Computed values

We ran RPBE on HgPbSe2 (space group P3m1) (remark: without LO-TO splitting) and found that its top zone-centre optical mode is 146 cm^-1.
We ran DFT-PBEsol on YAlO3 (yttrium monoaluminate) (space group R32) (pressurized to 4 GPa) (remark: without LO-TO splitting) and found that its top zone-centre optical mode is 715 cm^-1.
We ran DFT-PBEsol on GeSi (space group I-4m2) (remark: without LO-TO splitting) and found that its top zone-centre optical mode is 471 cm^-1. Experimentally, Si0.5Ge0.5 (diamond-type random alloy, Fd-3m) has a highest zone-centre phonon of 490 cm⁻¹ (film, 300 K, Raman scattering).
We ran MACE-MPA-0+D3(BJ) (machine-learned potential) on γ-GaSe (space group R3m) (remark: without LO-TO splitting) and found that its top zone-centre optical mode is 292 cm^-1. When it is measured, the highest zone-centre phonon is 307.4 cm⁻¹ (γ, single crystal, 298 K, A1 mode, Raman scattering).
When HfTiO4 (hafnium titanate) (space group I-4m2) (uniaxial strain ∥ [001]: +3%, transverse dimensions constant) is calculated with DFT-PBEsol (remark: without LO-TO splitting), the top zone-centre optical mode is 664 cm^-1.
We ran MACE-MPA-0 (machine-learned potential) on TaMo (space group Cmmm) (on the lattice of WMo) (remark: without LO-TO splitting) and found that its top zone-centre optical mode is 258 cm^-1.
When MoMn3O8 (space group P2/m) is calculated with SevenNet-l3i5 (machine-learned potential) (remark: without LO-TO splitting), the top zone-centre optical mode is 656 cm^-1.
When β-HgS (space group F-43m) is calculated with DFT-r2SCAN (remark: without LO-TO splitting), the top zone-centre optical mode is 156 cm^-1. In the lab, HgS (F-43m) shows a highest zone-centre phonon of 177 cm⁻¹ (film, optical spectra).
We ran MACE-MPA-0 (machine-learned potential) on KAsO2 (potassium metaarsenite) (space group R-3m) (remark: without LO-TO splitting) and found that its top zone-centre optical mode is 367 cm^-1.
We ran CHGNet 0.3.0+D3(BJ) (machine-learned potential) on AgCoO2 (silver cobaltite) (space group R-3m) (uniaxial strain ∥ [0001]: +1.5%, transverse dimensions constant) (remark: without LO-TO splitting) and found that its top zone-centre optical mode is 458 cm^-1.
When GdNi4Sb4Y3 (space group P-43m) is calculated with MACE-MPA-0 (machine-learned potential) (remark: without LO-TO splitting), the top zone-centre optical mode is 197 cm^-1.
We ran DFT-PBE on BaCd4Sb4Sr (space group P2/m) (remark: without LO-TO splitting) and found that its top zone-centre optical mode is 133 cm^-1.
We ran PBE+D3(BJ) on demicheleite-(I) (bismuth thioiodide) (space group Pnma) (+1.5% [010] uniaxial strain) (remark: without LO-TO splitting) and found that its top zone-centre optical mode is 283 cm^-1. As measured, BiSI (Pnma) has a highest zone-centre phonon of 284 cm⁻¹ (film, Raman).
We ran SevenNet-l3i5 (machine-learned potential) on Al2GaInO6 (space group Cm) (remark: without LO-TO splitting) and found that its top zone-centre optical mode is 763 cm^-1.
When bulk Janus 3R-MoSSe (+2% [11-20] uniaxial strain) is calculated with vdW-DF2 (remark: without LO-TO splitting), the top zone-centre optical mode is 387 cm^-1. Experimentally, MoSSe (Janus 2H-type monolayer, P3m1) has a highest zone-centre phonon of 441 cm⁻¹ (monolayer, 298 K, Raman).
We ran PET-OMat-S (machine-learned potential) on cubic strontium difluoride ((110) plane strained biaxially by +2%) (remark: without LO-TO splitting) and found that its top zone-centre optical mode is 268 cm^-1. Measurements on unstrained SrF2 (fluorite, Fm-3m) find a highest zone-centre phonon of 383 cm⁻¹ (300 K).
We ran PET-OMat-S (machine-learned potential) on Bi3InTl2 (space group P-3m1) (remark: without LO-TO splitting) and found that its top zone-centre optical mode is 80 cm^-1.
When CoMgO2 (space group P3m1) is calculated with rigid-ion Morse (force field) (remark: without LO-TO splitting), the top zone-centre optical mode is 676 cm^-1.
When zinc blende ZnS ((001) plane strained biaxially by +3%) is calculated with r²SCAN+D3(BJ) (remark: without LO-TO splitting), the top zone-centre optical mode is 274 cm^-1. Measurements on unstrained ZnS (F-43m) find a highest zone-centre phonon of 276.9 cm⁻¹ (inelastic neutron scattering at room temperature).
We ran DFT-PBE on LiBr (lithium bromide) (space group P6_3/mmc) (remark: without LO-TO splitting) and found that its top zone-centre optical mode is 377 cm^-1. In the lab, LiBr (Fm-3m) shows a highest zone-centre phonon of 170 cm⁻¹ (film, far-infrared transmission).
We ran PET-OMAD-S (machine-learned potential) on Ge2N4Sn (space group R3m) (remark: without LO-TO splitting) and found that its top zone-centre optical mode is 840 cm^-1.
We ran DFT-PBE on Pb2STe (space group P-4m2) (remark: without LO-TO splitting) and found that its top zone-centre optical mode is 176 cm^-1.
We ran DFT (LDA) on NaCuSe (space group P4/nmm) (+1% uniaxial strain along [110]) (remark: without LO-TO splitting) and found that its top zone-centre optical mode is 207 cm^-1.
We ran DFT-PBE on SrTl (space group Pm-3m) (+2.4% (001) biaxial strain, out-of-plane dimension fixed) (remark: without LO-TO splitting) and found that its top zone-centre optical mode is 79 cm^-1.